Computed values

At the MACE-MPA-0 (machine-learned potential) level, ScNbB2 (space group Pmc21, No. 26) shows an incompressibility of 165 GPa.
According to BLYP, NbFeP (space group F-43m, No. 216) has an incompressibility of 183 GPa.
At the PET-MAD-S 1.6 (machine-learned potential) level, La2Ag4MgCd (space group P4/mmm, No. 123) shows an incompressibility of 59 GPa.
According to PET-OMat-S (machine-learned potential), TaVIr2 (space group P4/mmm, No. 123) has an incompressibility of 261 GPa.
At the LDA level, Ca2NF (space group P-3m1, No. 164) shows an incompressibility of 77 GPa.
At the MACE-MPA-0 (machine-learned potential) level, TaAlCo6 (space group P-6m2, No. 187) shows an incompressibility of 197 GPa.
According to PBE, β-LiAg (space group Pm-3m, No. 221) has an incompressibility of 43 GPa.
According to PET-OMat-S+D3(BJ) (machine-learned potential), Ga3InAs3Sb (space group Cm, No. 8) has an incompressibility of 58 GPa.
According to PBE+D3(BJ), CuSnO2 (space group I4mm, No. 107) has an incompressibility of 88 GPa.
According to PET-OMat-S (machine-learned potential), TiNi2Zn (space group Pmmm) has an incompressibility of 150 GPa.
At the r2SCAN level, Pd shows an incompressibility of 186 GPa. In experiments on Pd (Fm-3m), the bulk modulus is 180.8 GPa (fcc).
According to PET-MAD-S 1.6 (machine-learned potential), ZnSe has an incompressibility of 61 GPa. As measured, it has a bulk modulus of 62 GPa (zincblende, ultrasonic).
According to LDA, MoSeTe (space group P63mc) has an incompressibility of 50 GPa.
At the PBE level, zinc-blende ScN (space group F-43m, No. 216) shows an incompressibility of 141 GPa. Experimentally, ScN (Fm-3m) has a bulk modulus of 221 GPa (powder, synchrotron XRD in a diamond anvil cell to 53.9 GPa).
According to PBE, Heusler YCu2In (space group Fm-3m) has an incompressibility of 84 GPa.
According to PET-OMat-S (machine-learned potential), LiNd2AgSb4 (space group P-4m2) has an incompressibility of 56 GPa.